{"compound": "triclinic C8H6O2N2S4", "space_group": "P-1", "method": "r2SCAN+rVV10", "remark": "without LO-TO splitting", "maximum zone-center phonon frequency (no LO-TO splitting) [cm⁻¹]": 3146}
{"compound": "BaSn(PO4)2", "space_group": "P-3", "method": "r2SCAN", "remark": "without LO-TO splitting", "maximum zone-center phonon frequency (no LO-TO splitting) [cm⁻¹]": 1177}
{"compound": "orthorhombic Ba1 F22 Nb2 Xe5", "space_group": "Fmmm", "method": "r2SCAN", "remark": "without LO-TO splitting", "maximum zone-center phonon frequency (no LO-TO splitting) [cm⁻¹]": 674}
{"compound": "triclinic Ba1 F12 Nb2", "space_group": "P1", "method": "r2SCAN", "remark": "without LO-TO splitting", "maximum zone-center phonon frequency (no LO-TO splitting) [cm⁻¹]": 707}
{"compound": "cubic H6 Mg2 Ru1", "space_group": "Fm-3m", "method": "r2SCAN", "remark": "has imaginary modes; without LO-TO splitting", "maximum zone-center phonon frequency (no LO-TO splitting) [cm⁻¹]": 2048}
{"compound": "melilite-type Ba2ZnGe2O7", "method": "r2SCAN", "remark": "without LO-TO splitting", "maximum zone-center phonon frequency (no LO-TO splitting) [cm⁻¹]": 838}
{"compound": "orthorhombic magnesium metavanadate", "space_group": "Amm2", "method": "r2SCAN", "remark": "without LO-TO splitting", "maximum zone-center phonon frequency (no LO-TO splitting) [cm⁻¹]": 1076, "measured": "MgV2O6 (C2/m): highest zone-centre phonon 925 cm⁻¹ (powder, Raman)"}
{"compound": "half-Heusler lithium zinc arsenide", "method": "r2SCAN", "remark": "without LO-TO splitting", "maximum zone-center phonon frequency (no LO-TO splitting) [cm⁻¹]": 333}
{"compound": "rhombohedral Co1 F6 Ti1", "space_group": "R-3", "method": "r2SCAN+U", "remark": "without LO-TO splitting", "maximum zone-center phonon frequency (no LO-TO splitting) [cm⁻¹]": 646}
{"compound": "rhombohedral Ag1 C2 Fe1 O6", "space_group": "R-3", "method": "r2SCAN+U", "remark": "without LO-TO splitting", "maximum zone-center phonon frequency (no LO-TO splitting) [cm⁻¹]": 1391}
{"compound": "monoclinic Cr1 S4 Se2 V2", "space_group": "Pc", "method": "r2SCAN+rVV10", "remark": "without LO-TO splitting", "maximum zone-center phonon frequency (no LO-TO splitting) [cm⁻¹]": 420}
{"compound": "monoclinic Ca2 Ge1 Pt2", "space_group": "C2/c", "method": "r2SCAN", "remark": "without LO-TO splitting", "maximum zone-center phonon frequency (no LO-TO splitting) [cm⁻¹]": 230}
{"compound": "Cs2PbCl6", "space_group": "Fm-3m", "method": "r2SCAN+rVV10", "remark": "without LO-TO splitting", "maximum zone-center phonon frequency (no LO-TO splitting) [cm⁻¹]": 273}
{"compound": "trigonal F6 Pt1 Zn1", "space_group": "P-31c", "method": "r2SCAN", "remark": "without LO-TO splitting", "maximum zone-center phonon frequency (no LO-TO splitting) [cm⁻¹]": 644}
{"compound": "Ba4Y2Cu5PdO14", "space_group": "Fmmm", "method": "r2SCAN", "remark": "has imaginary modes; without LO-TO splitting", "maximum zone-center phonon frequency (no LO-TO splitting) [cm⁻¹]": 591}
{"compound": "rhombohedral I6 Rb4 Yb1", "space_group": "R-3c", "method": "r2SCAN+rVV10", "remark": "without LO-TO splitting", "maximum zone-center phonon frequency (no LO-TO splitting) [cm⁻¹]": 111}
{"compound": "SrAgP", "space_group": "P63/mmc", "method": "r2SCAN", "remark": "without LO-TO splitting", "maximum zone-center phonon frequency (no LO-TO splitting) [cm⁻¹]": 241}
{"compound": "monoclinic In1 Sb1 Se4", "space_group": "P2/m", "method": "r2SCAN+rVV10", "remark": "without LO-TO splitting", "maximum zone-center phonon frequency (no LO-TO splitting) [cm⁻¹]": 245}
{"compound": "Sr6SbP3", "space_group": "P21/m", "method": "r2SCAN+rVV10", "remark": "without LO-TO splitting", "maximum zone-center phonon frequency (no LO-TO splitting) [cm⁻¹]": 273}
{"compound": "BaGdCl5", "space_group": "C2/c", "method": "r2SCAN+rVV10", "remark": "without LO-TO splitting", "maximum zone-center phonon frequency (no LO-TO splitting) [cm⁻¹]": 267}
{"compound": "monoclinic Ag1 Ba3 O9 Ta2", "space_group": "C2/m", "method": "r2SCAN", "remark": "has imaginary modes; without LO-TO splitting", "maximum zone-center phonon frequency (no LO-TO splitting) [cm⁻¹]": 828}
{"compound": "hexagonal chromium(III) metaphosphate", "space_group": "P-6c2", "method": "r2SCAN+U", "remark": "has imaginary modes; without LO-TO splitting", "maximum zone-center phonon frequency (no LO-TO splitting) [cm⁻¹]": 1362}
{"compound": "monoclinic F11 Na1 Ti1 Zr2", "space_group": "C2/m", "method": "r2SCAN+U", "remark": "has imaginary modes; without LO-TO splitting", "maximum zone-center phonon frequency (no LO-TO splitting) [cm⁻¹]": 608}
{"compound": "La3GeS6", "space_group": "Cmc21", "method": "r2SCAN+rVV10", "remark": "has imaginary modes; without LO-TO splitting", "maximum zone-center phonon frequency (no LO-TO splitting) [cm⁻¹]": 327}
{"compound": "cubic Bi1 Pt1 Se1", "space_group": "P2_13", "method": "r2SCAN", "remark": "without LO-TO splitting", "maximum zone-center phonon frequency (no LO-TO splitting) [cm⁻¹]": 166}
{"compound": "monoclinic neodymium pyrosilicate", "space_group": "P2_1/c", "method": "r2SCAN", "remark": "without LO-TO splitting", "maximum zone-center phonon frequency (no LO-TO splitting) [cm⁻¹]": 1033}
{"compound": "zinc-blende beryllia", "method": "r2SCAN", "remark": "without LO-TO splitting", "maximum zone-center phonon frequency (no LO-TO splitting) [cm⁻¹]": 727, "measured": "BeO (bromellite, P63mc): highest zone-centre phonon 1097 cm⁻¹ (Raman)"}
{"compound": "tetragonal Te4 Zr5", "space_group": "I4/m", "method": "r2SCAN", "remark": "without LO-TO splitting", "maximum zone-center phonon frequency (no LO-TO splitting) [cm⁻¹]": 209}
{"compound": "monoclinic MnH2CPO6", "space_group": "C2/m", "method": "r2SCAN+U", "remark": "without LO-TO splitting", "maximum zone-center phonon frequency (no LO-TO splitting) [cm⁻¹]": 3180}
{"compound": "MnC10O2N8H8", "space_group": "P-1", "method": "r2SCAN+rVV10", "remark": "without LO-TO splitting", "maximum zone-center phonon frequency (no LO-TO splitting) [cm⁻¹]": 3209}
{"compound": "Li2SeO4·H2O", "space_group": "P21", "method": "r2SCAN", "remark": "without LO-TO splitting", "maximum zone-center phonon frequency (no LO-TO splitting) [cm⁻¹]": 3670}
{"compound": "SrTi(AsO4)2", "space_group": "C2/m", "method": "r2SCAN", "remark": "has imaginary modes; without LO-TO splitting", "maximum zone-center phonon frequency (no LO-TO splitting) [cm⁻¹]": 944}